First-principles data

## Co2TaSi2 (space group I4/mmm, tetragonal)
r2SCAN results
300 K lattice-scattering resistivity in the basal plane: 19.16 uOhm cm
e-ph resistivity at 300 K (I ∥ c): 7.716 uOhm cm
EPC constant λ: 0.228
electron mean free path (EMFP) at 300 K: 9.551 nm

## Ti6NiAs2 (space group P-62m, hexagonal)
r2SCAN results
300 K lattice-scattering resistivity in the basal plane: 159.5 uOhm cm
e-ph resistivity at 300 K (I ∥ c): 26.71 uOhm cm
EPC constant λ: 0.495
electron mean free path (EMFP) at 300 K: 2.689 nm

## Zr2AuC (space group P6_3/mmc, hexagonal)
r2SCAN results
300 K lattice-scattering resistivity in the basal plane: 53.34 uOhm cm
e-ph resistivity at 300 K (I ∥ c): 78.39 uOhm cm
EPC constant λ: 0.824
electron mean free path (EMFP) at 300 K: 2.287 nm

## CaNiGeH (space group P4/nmm, tetragonal)
r2SCAN results
300 K lattice-scattering resistivity in the basal plane: 18.28 uOhm cm
e-ph resistivity at 300 K (I ∥ c): 190.4 uOhm cm
EPC constant λ: 0.398
electron mean free path (EMFP) at 300 K: 6.893 nm

## TiNbAu (space group P-3m1, trigonal)
r2SCAN results
300 K lattice-scattering resistivity in the basal plane: 80.53 uOhm cm
e-ph resistivity at 300 K (I ∥ c): 70.47 uOhm cm
EPC constant λ: 0.511
electron mean free path (EMFP) at 300 K: 3.493 nm

## CaScS2 (space group R-3m, rhombohedral)
r2SCAN results
300 K lattice-scattering resistivity in the basal plane: 21.90 uOhm cm
e-ph resistivity at 300 K (I ∥ c): 29.91 uOhm cm
EPC constant λ: 0.310
electron mean free path (EMFP) at 300 K: 6.819 nm

## rock-salt ZrN, ε_[001] = -1.2%, uniaxial
r2SCAN results
300 K lattice-scattering resistivity in the basal plane: 14.70 uOhm cm
e-ph resistivity at 300 K (I ∥ c): 12.64 uOhm cm
EPC constant λ: 0.830
electron mean free path (EMFP) at 300 K: 4.915 nm
expt.: unstrained ZrN (Fm-3m): resistivity 21.1 μΩ cm (298 K), electron–phonon coupling constant 0.627 (by McMillan's formula from the critical temperature); unstrained ZrN (rock-salt, Fm-3m): resistivity 13.6 μΩ cm (bulk, approximate)

## Zr6CSb (space group R-3, rhombohedral), cell parameters taken from Ti6CSb
PBEsol results
300 K lattice-scattering resistivity in the basal plane: 82.88 uOhm cm
e-ph resistivity at 300 K (I ∥ c): 66.49 uOhm cm
EPC constant λ: 0.643
electron mean free path (EMFP) at 300 K: 2.256 nm

## hexagonal MoP, biaxial ε_∥ = +0.5%, (0001) plane
r2SCAN results
300 K lattice-scattering resistivity in the basal plane: 12.79 uOhm cm
e-ph resistivity at 300 K (I ∥ c): 9.376 uOhm cm
EPC constant λ: 0.281
electron mean free path (EMFP) at 300 K: 10.37 nm

## VTa (space group P4/nmm, tetragonal)
PBEsol results
300 K lattice-scattering resistivity in the basal plane: 26.74 uOhm cm
e-ph resistivity at 300 K (I ∥ c): 29.85 uOhm cm
EPC constant λ: 1.272
electron mean free path (EMFP) at 300 K: 1.826 nm
expt.: Ta0.5V0.5 (alloy, Im-3m): electron–phonon coupling constant 0.558 (by McMillan's formula, McMillan formula)

## Zr2CSn (space group R-3m, rhombohedral), cell parameters taken from Ti2CSn
PBEsol results
300 K lattice-scattering resistivity in the basal plane: 10.80 uOhm cm
e-ph resistivity at 300 K (I ∥ c): 17.22 uOhm cm
EPC constant λ: 0.299
electron mean free path (EMFP) at 300 K: 12.73 nm

## CuAl7 (space group P4/mmm), on the lattice of AgAl7
r2SCAN results
300 K lattice-scattering resistivity in the basal plane: 4.931 uOhm cm
e-ph resistivity at 300 K (I ∥ c): 5.814 uOhm cm
EPC constant λ: 0.517
electron mean free path (EMFP) at 300 K: 12.79 nm

## Mg2AuCu3 (space group R-3m, rhombohedral)
r2SCAN results
300 K lattice-scattering resistivity in the basal plane: 9.007 uOhm cm
e-ph resistivity at 300 K (I ∥ c): 10.48 uOhm cm
EPC constant λ: 0.402
electron mean free path (EMFP) at 300 K: 11.02 nm

## Ta2ZrC3 (space group P4/nmm, tetragonal)
r2SCAN results
remark: doubtful
300 K lattice-scattering resistivity in the basal plane: 42.30 uOhm cm
e-ph resistivity at 300 K (I ∥ c): 23.96 uOhm cm
EPC constant λ: 1.257
electron mean free path (EMFP) at 300 K: 3.636 nm

## MoTi4C5 (space group I4/m)
r2SCAN results
300 K lattice-scattering resistivity in the basal plane: 36.41 uOhm cm
e-ph resistivity at 300 K (I ∥ c): 55.80 uOhm cm
EPC constant λ: 0.739
electron mean free path (EMFP) at 300 K: 4.220 nm

## NiAl5 (space group I4/mcm, tetragonal)
r2SCAN results
300 K lattice-scattering resistivity in the basal plane: 18.52 uOhm cm
e-ph resistivity at 300 K (I ∥ c): 9.551 uOhm cm
EPC constant λ: 0.261
electron mean free path (EMFP) at 300 K: 13.97 nm

## LaYInGa (space group P4mm)
r2SCAN results
300 K lattice-scattering resistivity in the basal plane: 46.24 uOhm cm
e-ph resistivity at 300 K (I ∥ c): 67.70 uOhm cm
EPC constant λ: 0.472
electron mean free path (EMFP) at 300 K: 4.654 nm

## Mo2Zn (space group P-3m1, trigonal)
r2SCAN results
300 K lattice-scattering resistivity in the basal plane: 10.19 uOhm cm
e-ph resistivity at 300 K (I ∥ c): 14.80 uOhm cm
EPC constant λ: 0.275
electron mean free path (EMFP) at 300 K: 12.07 nm

## LaRuGe (space group P4/nmm, tetragonal)
PBEsol results
300 K lattice-scattering resistivity in the basal plane: 64.43 uOhm cm
e-ph resistivity at 300 K (I ∥ c): 43.05 uOhm cm
EPC constant λ: 0.508
electron mean free path (EMFP) at 300 K: 2.932 nm

## LaNi2P2 (space group I4/mmm, tetragonal), (001) biaxial strain, ε_∥ = +2%, ε_⊥ = 0
r2SCAN results
300 K lattice-scattering resistivity in the basal plane: 65.37 uOhm cm
e-ph resistivity at 300 K (I ∥ c): 37.63 uOhm cm
EPC constant λ: 0.831
electron mean free path (EMFP) at 300 K: 4.035 nm
expt.: unstrained LaNi2P2 (I4/mmm): resistivity 152 μΩ cm (polycrystal, 300 K, four-probe ac)

## MgCaRh2Ge2 (space group P4mm, tetragonal)
r2SCAN results
300 K lattice-scattering resistivity in the basal plane: 40.49 uOhm cm
e-ph resistivity at 300 K (I ∥ c): 46.39 uOhm cm
EPC constant λ: 0.533
electron mean free path (EMFP) at 300 K: 4.890 nm

## Sr2CaAl (space group P4/mmm, tetragonal)
r2SCAN results
300 K lattice-scattering resistivity in the basal plane: 36.47 uOhm cm
e-ph resistivity at 300 K (I ∥ c): 30.14 uOhm cm
EPC constant λ: 0.373
electron mean free path (EMFP) at 300 K: 8.054 nm

## Sc2S (space group P-3m1)
r2SCAN results
300 K lattice-scattering resistivity in the basal plane: 54.01 uOhm cm
e-ph resistivity at 300 K (I ∥ c): 45.61 uOhm cm
EPC constant λ: 0.352
electron mean free path (EMFP) at 300 K: 3.411 nm

## ZrGe (space group P63/mmc)
r2SCAN results
300 K lattice-scattering resistivity in the basal plane: 19.26 uOhm cm
e-ph resistivity at 300 K (I ∥ c): 14.04 uOhm cm
EPC constant λ: 0.111
electron mean free path (EMFP) at 300 K: 25.68 nm
expt.: ZrGe (Pnma): resistivity 61.8 μΩ cm (298 K)

## BaY (space group P-3m1, trigonal)
r2SCAN results
remark: doubtful
300 K lattice-scattering resistivity in the basal plane: 114.2 uOhm cm
e-ph resistivity at 300 K (I ∥ c): 169.6 uOhm cm
EPC constant λ: 0.473
electron mean free path (EMFP) at 300 K: 2.465 nm

## Ca2LaSc (space group P4mm), on the lattice of Ca2LaY
PBEsol results
remark: doubtful
300 K lattice-scattering resistivity in the basal plane: 107.8 uOhm cm
e-ph resistivity at 300 K (I ∥ c): 117.1 uOhm cm
EPC constant λ: 0.258
electron mean free path (EMFP) at 300 K: 3.207 nm

## ZrNiGe2 (space group P4/nmm, tetragonal)
r2SCAN results
300 K lattice-scattering resistivity in the basal plane: 23.55 uOhm cm
e-ph resistivity at 300 K (I ∥ c): 48.87 uOhm cm
EPC constant λ: 0.365
electron mean free path (EMFP) at 300 K: 5.687 nm

## Nb4W3Mo2 (space group P-3m1, trigonal)
r2SCAN results
300 K lattice-scattering resistivity in the basal plane: 4.957 uOhm cm
e-ph resistivity at 300 K (I ∥ c): 6.096 uOhm cm
EPC constant λ: 0.239
electron mean free path (EMFP) at 300 K: 17.14 nm

## SrCaNiGa (space group R3m, rhombohedral)
r2SCAN results
300 K lattice-scattering resistivity in the basal plane: 24.15 uOhm cm
e-ph resistivity at 300 K (I ∥ c): 38.04 uOhm cm
EPC constant λ: 0.489
electron mean free path (EMFP) at 300 K: 5.924 nm

## TiMo5Sb2 (space group P-4m2, tetragonal), cell parameters taken from TiV5Sb2
PBEsol results
300 K lattice-scattering resistivity in the basal plane: 13.14 uOhm cm
e-ph resistivity at 300 K (I ∥ c): 16.58 uOhm cm
EPC constant λ: 0.387
electron mean free path (EMFP) at 300 K: 7.453 nm

## Zr2PdN (space group R3m, rhombohedral)
r2SCAN results
300 K lattice-scattering resistivity in the basal plane: 50.88 uOhm cm
e-ph resistivity at 300 K (I ∥ c): 202.3 uOhm cm
EPC constant λ: 0.624
electron mean free path (EMFP) at 300 K: 2.537 nm

## Zr4CN (space group I-4m2)
r2SCAN results
300 K lattice-scattering resistivity in the basal plane: 30.51 uOhm cm
e-ph resistivity at 300 K (I ∥ c): 30.47 uOhm cm
EPC constant λ: 0.357
electron mean free path (EMFP) at 300 K: 5.954 nm